DFT results

Co7 Ir2 Y3 [R3̄m]; PBEsol; V/N 14.5 A^3/atom
Bi1 Ga1 O6 W1 [P312]; HSE06; V/N 12.7 A^3/atom
Mo2 Si4 Ta1 Ti1 [Pmm2]; PBEsol; V/N 14.6 A^3/atom
Al5 Ni6 Si1 [Cmmm]; SevenNet-l3i5 (machine-learned potential); V/N 11.9 A^3/atom
Ga1 Rh1 Te8 V3 [R3m]; PBEsol; V/N 23.7 A^3/atom
tetragonal CaTiO₃, +0.75% uniaxial strain along [110]; rigid-ion Morse (force field); V/N 11.3 A^3/atom; vs experimental value: unstrained CaTiO3 (I4/mcm): volume = 11.76 Å³/atom (298 K, diffraction)
Li2 Mg1 Sn1 Te4 [I4̄]; r2SCAN; V/N 33.0 A^3/atom
S3 Sr1 Y2 [P3̄m1], P3m1 order with 17% unlike pairs; PBEsol; V/N 22.0 A^3/atom
Hg5 S6 Sn1 [P2/m]; PBEsol; V/N 20.7 A^3/atom
PdCu8 [I4/mmm], +2.4% uniaxial strain along [001]; r2SCAN; V/N 12.0 A^3/atom
Cr1 Ir5 Sc6 [Immm], at 1.5 GPa; PBEsol; V/N 16.3 A^3/atom
Rb3SbTe4 [I-43m]; MACE-MPA-0 (machine-learned potential); V/N 45.3 A^3/atom
Hf1 Pd6 Zn1 [P4/mmm]; PET-OMat-S (machine-learned potential); V/N 15.6 A^3/atom
Co3 Pt1 [Imm2]; PET-OMat-S (machine-learned potential); V/N 12.2 A^3/atom
Cl2 O1 Se1 [P2₁/m], at 2 GPa; rev-vdW-DF2; V/N 21.1 A^3/atom
AuZnInSe3 [Cm]; PBEsol; V/N 25.5 A^3/atom